{"compound": "Zn3InAlS6", "space_group": "R3m, no. 160", "method": "HSE06+D3(BJ)", "volume [Å³ per atom]": 20}
{"compound": "InGa6As5Sb2", "space_group": "Imm2, no. 44", "system": "at a pressure of 1.5 GPa", "method": "DFT-r2SCAN", "remark": "without LO-TO splitting", "highest zone-center phonon frequency [cm⁻¹]": 272}
{"compound": "wurtzite BeS", "system": "at a pressure of 16 GPa", "method": "DFT-PBEsol", "volume [Å³ per atom]": 12}
{"compound": "SrCaGe", "space_group": "F-43m, no. 216", "experiment": "SrCaGe (Pnma): volume 30.77 Å³/atom (diffraction)", "method": "PET-OMat-S (machine-learned potential)", "volume [Å³ per atom]": 35}
{"compound": "Zn2CdO3", "space_group": "Immm, no. 71", "method": "MACE-MPA-0 (machine-learned potential)", "formation energy [eV per atom]": -0.8}
{"compound": "CrB-type CaSi", "space_group": "Cmcm, no. 63", "system": "[100] axis strained uniaxially by -2%", "method": "DFT-PBEsol", "density of states within about 0.2 eV of the Fermi level [states/eV per atom]": 0.483, "mean Fermi velocity [10⁵ m/s]": 3.874, "Drude plasma energy (mean over directions) [eV]": 3.147, "resistivity times mean free path, ρλ (mean over directions) [10⁻¹⁶ Ω m²]": 23.43, "energy relative to the unstrained cell [meV/atom]": 2.345, "uniaxial stress, positive in tension [GPa]": -1.658}
{"compound": "HfWZn4", "space_group": "F-43m, no. 216", "method": "PBEsol+SOC", "density of states within about 0.2 eV of the Fermi level [states/eV per atom]": 0.508}
{"compound": "BaPd2Ga", "space_group": "R-3m", "method": "DFT-HSE06", "formation energy [eV per atom]": -0.8}
{"compound": "Zr8As3P", "space_group": "I4mm, no. 107", "method": "MACE-MPA-0 (machine-learned potential)", "transverse speed of sound in a polycrystal [km/s]": 2.977, "elastic Debye temperature [K]": 372.0}
{"compound": "Y6BiO12", "space_group": "R-3, no. 148", "system": "-4.5% biaxial strain parallel to (11-20)", "method": "vdW-DF2", "density of states within about 0.4 eV of the Fermi level [states/eV per atom]": 0.494}
{"compound": "Cd3HgZn2TeSe5", "space_group": "Cm, no. 8", "method": "DFT (LDA)", "formation energy [eV per atom]": -0.5}
{"compound": "Ni4LiSb", "space_group": "C2/m", "method": "r²SCAN+rVV10", "formation energy [eV per atom]": -0.1}